formula; symmetry; case; functional; result; observed
monoclinic HfO2; -; yttrium incorporated on the hafnium sublattice (Y_Hf); the study of a defect (r²SCAN, against HSE06's band edges, with one trapped carrier's self-interaction removed); ΔH_f of the defect at E_F = E_VBM + E_g/2 in its most favorable growth limit -0.02 eV; -
lanthanum molybdenum oxide (La2Mo3O12); No. 15; -; an estimate of Ce³⁺'s light (PBEsol ΔSCF and a learned potential's force constants); "predicted Stokes shift ΔS of the Ce³⁺ activator 0.59 eV; estimated spectral width of each of the two luminescence bands of trivalent cerium at 300 K 349 meV"; -
(11-2) TiAs2O7 surface; No. 15; -; r²SCAN+rVV10; surface energy per unit area 1.07 J m-2; -
strontium lanthanum tantalum oxide (Sr2LaTa3O11); No. 71; -; r2SCAN; formation energy from the elements -3.38 eV atom⁻¹; -
TaNbC2; R-3m; -; PBEsol; bulk modulus B 333 GPa; -
wurtzite ZnO; -; spin-restricted; r2SCAN; "density 5.70 g/cm³; cohesive energy (E_coh) 3.77 eV atom⁻¹"; ZnO (P63mc): density 5.61 g/cm³ (bulk), cohesive energy 174 kcal/mol
Ti-In compound Ti7In3; No. 12; -; r2SCAN; magnetic moment per atom 0.00 μB per atom; -
LuOs3B2; P6/mmm; -; PBEsol; volume 12.9 Å³/atom; volume 13.16 Å³/atom (diffraction)
CaZrMn4Si4; P4/mmm; -; r2SCAN; "G-modulus 83 GPa; elastic modulus (E) 205 GPa"; -
Mg4Ni; I4/m; -; revTPSS; "density 2.78 g/cm³; total density of states (TDOS) at E_F 0.35 per eV per atom"; -
Cr5Ga; Cmmm; -; r2SCAN; volume 13.3 Å³/atom; -
barium niobium oxide (Ba3Nb2O8); No. 148; -; r2SCAN; volume 17.5 Å³/atom; Ba3Nb2O8 (R-3m): volume 17.29 Å³/atom (diffraction)